First-principles data

According to r2SCAN, Cs₅Pt₄Tl in I4mm has a formation energy of 0.14 eV per atom. According to r2SCAN, Ir2TiGa in I4/mmm has a largest atomic moment of 0.34 μB, a magnetisation of 0.17 T, a size of the spin polarisation at Fermi level of 1 % and a lead of parallel spins over the best other order of 5 meV per magnetic atom. According to HSEsol, BaZnGe₂Se₆ in P1 has a calculated least direct gap of 2.70 eV, a density of 5.22 g/cm³ and an energy above competing phases of 12 meV/atom. According to r2SCAN, LiCu₂PS₄ in Pmn2₁ has a magnetic moment of 0.00 μB per atom. According to r2SCAN, RuAl₂ in Fddd has a calculated least direct gap of 1.32 eV. According to r2SCAN+rVV10, NiSnF₆ in R-3 has a density of 4.90 g/cm³, an energy above competing phases of -65 meV/atom and a cohesive energy of 4.30 eV/atom. According to r2SCAN+rVV10, CaF2-type NiSi₂ has a density of 4.91 g/cm³, a cohesive energy of 5.21 eV/atom and a states at Fermi level of 0.268 per eV per atom. Experiment gives it a density of 4.8 g/cm³ (cubic, calculated from X-ray lattice constants). According to RPBE against the same mixture, Nb3Ni2Si in Fd-3m (compare: mixture) has an energy in RPBE above the mixture of its competing phases of 55 meV per atom. According to r2SCAN, Dy2SeS2 in P-3m1 has a formation energy of -2.27 eV per atom. According to PBE, Fe2O2(OH)Cl·H2O in P21 has a magnetic moment of 0.00 μB per atom. According to r2SCAN, HfTaCo₂H₆ in Amm2 has a magnetic moment of 0.00 μB per atom. At the HSE06 level, KNaCa₃Sn₂ in R3m shows a calculated least direct gap of 1.06 eV. At the r2SCAN+rVV10 level, RhPdAg₂Cd₄ in P4/mmm shows a volume of 17.4 Å³ per atom. At the HSE06 level, NaCa₃ScS₅ in Cm shows a calculated band gap of 3.00 eV. According to PBE, NiSc₂TiO₆ in R3 has a density of 4.37 g/cm³, an energy above competing phases of 86 meV/atom and a cohesive energy of 6.48 eV/atom. At the r2SCAN level, Li₂CoS₂ in F-43m shows a formation energy of -1.06 eV per atom. At the r2SCAN level, LuRhIn in Pnma shows a volume of 20.3 Å³ per atom. When it is measured, the volume is 20.16 Å³/atom (diffraction). According to r2SCAN, ReGaGe in I4mm has a density of 12.62 g/cm³ and a cohesive energy of 4.79 eV/atom. According to PBE, AgPO₃ in I4₁22 has a calculated band gap of 2.81 eV. According to r2SCAN+U, with Eu²⁺ and U = 5 eV, SrEu2F6 in Immm has a position of the lowest empty 4f level by r2SCAN+U of 15.5 eV and a position of the highest filled 4f level by r2SCAN+U of 4.8 eV. According to DD-r2SCANH with spin-orbit coupling, Rb₂NaTlF₆ in Fm-3m has an excess of the least direct gap over the band gap by DD-r2SCANH of 0.00 eV. According to HSE06, LuO in Fm-3m has a formation energy of -2.60 eV per atom. According to HSE06, Na₂ZrBr₆ in P2₁/c has a calculated least direct gap of 3.91 eV. At the the learned potential PET-MAD, at its own relaxed structure and not DFT's level, KBaRuH₇ in P-42₁m shows a volume, as a learned potential alone relaxes it of 13.97 Å³ per atom, a formation energy, as a learned potential alone relaxes it of -0.467 eV per atom and an energy above rivals, as a learned potential alone relaxes it of -31 meV per atom.